According to PBE+D3(BJ), the $\mathrm{Pt_{Ti}}^{×}$ defect in trigonal Ti$_{2}$Pt$_{3}$Se$_{10}$ in P$\bar{3}$m1 (periodic cell with 45 atoms) has an average outward movement of the atoms coordinating the defect site of -0.022 Å and a largest displacement of a host atom of 0.040 Å.

According to PET-OMAD-S (machine-learned potential), monoclinic ordered AlAs$_{0.25}$P$_{0.75}$ in Pm has a G$_{VRH}$ of 34.95 GPa, an E$_{Hill}$ of 90.03 GPa, a highest Gamma-point phonon wavenumber of the calculated cell of 436.9 cm-1, an E$_{mix}$ (ref. AlP and AlAs, both R$\bar{3}$m) of 10.95 meV per atom, a Poisson's ratio (Hill) of 0.288 and a theoretical Vickers hardness (H$_{v}$, empirical model) of 5.278 GPa.

At the SevenNet-0 (machine-learned potential) level, rhombohedral TaCo$_{2}$Ni in R$\bar{3}$m shows a K$_{0}$ of 248 GPa.

At the PBE level, a (10$\bar{1}$1)-oriented rhombohedral PdIr surface in R$\bar{3}$m (d$_{slab}$ = 9.4 Å) shows a vacuum work function of 5.11 eV.

At the PBE+rVV10L level, tetragonal CoNiSi$_{4}$ in P4/mmm shows a DOS near E$_{F}$ (about ±0.4 eV) of 0.191 states/eV per atom.

Experimentally, bulk MgO (Fm-3m) has a band gap of 7.8 eV. According to PBE0@PBE, a (001)-oriented rock-salt magnesium oxide surface (d$_{slab}$ = 10.5 Å) has a computed E$_{g}$^dir of 5.906 eV.

At the PBE+D3(BJ) level, the (010) surface of Ga3AlAs4 in Cm (8.2 Å film) (remark: doubtful: it includes the strain energy of another functional's geometry) shows a surface energy per unit area of 0.86 J/m².

According to HSE06+D3(BJ)-ATM, monoclinic HgMg$_{3}$Zn$_{2}$S$_{4}$Se$_{2}$ in Cm (remark: doubtful: it includes the strain energy of another functional's geometry) has an E$_{mix}$ (ref. HgZn$_{5}$S$_{4}$Se$_{2}$ and HgMg$_{5}$S$_{4}$Se$_{2}$, both Cm) of 10.64 meV per atom.